Calculated properties

Compound, Symmetry, Case, Functional, Remark, Result, experiment
ordered Ga0.5Al0.5As0.5Sb0.5 (11-20), "P3m1, No. 156", 6.3 Å slab, GGA-PBE, -, average nearest-neighbor distance 2.524 angstrom; vertical distance between the film's topmost and bottommost nuclei 4.921 angstrom; closest atom–atom distance 2.445 angstrom, -
ordered Ga0.5Al0.5As, -, "(11-20)-oriented film, around 10 Å thick, {110} surface in the parent cubic setting, substitutional Sb on the outermost As sites", PBE0@PBE, -, electron affinity χ 3.71 eV, -
gamma TiAl (110), -, 12.0 Å slab, GGA-PBE, -, surface formation energy 1.64 J/m2, -
BN, "P-6m2, No. 187", "point defect Si_B (site 2 of 2), 1 out of 18", rev-vdW-DF2, -, calculated largest Eg near the Fermi energy 3.702 eV; calculated energy gap between occupied and unoccupied states 0.000 eV, undoped BN (P-6m2): optical gap = 6.04 eV (deep-UV cryogenic micro-photoluminescence of the exciton)
Y2TaNbO8, P2, -, GGA-PBE, -, V/N 12.5 A^3/atom, -
Sn4As3, "R-3m, No. 166", -, r²SCAN, -, lattice parameter along the a axis 4.110 angstrom; unit-cell parameter c 36.43 angstrom, "a = 4.09, c = 36.06 Å (laitakarite type)"
Sc4AlInN6 (010), "Pmmn, No. 59", 4.7 Å slab, GGA-PBE, -, work function φ 3.16 eV, -
beta-GaAlO3, C2/m, "(001) surface, 16.8 Å film", PBE+D4, doubtful: it includes the strain energy of another functional's geometry, surface formation energy 2.37 J/m2, -
Mo3IrO8, "P2/m, No. 10", -, GGA-PBEsol, doubtful: two programs disagree under PBEsol, N(E) within ~0.4 eV of EF 0.496 states/eV per atom; degree of spin polarisation around EF 49.74 %; maximum local spin moment 1.667 Bohr magnetons, -
Ta2NbN3, "P-6, No. 174", "neutral point defect Nb_Ta (6-fold site), 36-atom cell, chemical potentials of the pure elements", MACE-MPA-0 (machine-learned potential), -, formation enthalpy 0.14 eV, -
Janus SnSSe, P3m1, "sheet, 4 layers", PBE+D3(BJ), doubtful, electron affinity χ 5.89 eV, -
MgZnSe2, P3m1, "neutral Mg vacancy (site 2 of 3), 36-atom cell, from the pure elements", vdW-DF, doubtful: it includes the strain energy of another functional's geometry, formation enthalpy 4.81 eV, -